{"compound": "Al4CO4", "space_group": "Cmc2_1", "system": "-1% uniaxial strain along [100]", "method": "r2SCAN meta-GGA", "V/N [Å3/atom]": 12.3, "expt.": "unstrained Al4CO4 (Cmc21): volume 12.46 Å³/atom (diffraction)"}
{"compound": "C10H10Br6IN2P", "space_group": "C2/m", "system": "at 1 GPa", "method": "HSE06+D3", "calculated energy band gap [eV]": 1.61}
{"compound": "Fe3Ir", "space_group": "P6_3/mmc", "system": "+3% biaxial strain in the (0001) plane", "method": "r2SCAN meta-GGA", "V/N [Å3/atom]": 11.5}
{"compound": "Fe5Co4Pd", "space_group": "P4/mmm", "method": "GGA-PBEsol", "ρ_calc [g cm⁻³]": 9.028, "mean NN distance [Å]": 2.439, "unit cell dimension a [Å]": 2.750, "c-axis length [Å]": 15.11, "average of the 8 shortest interatomic distances from the Pd site [Å]": 2.648}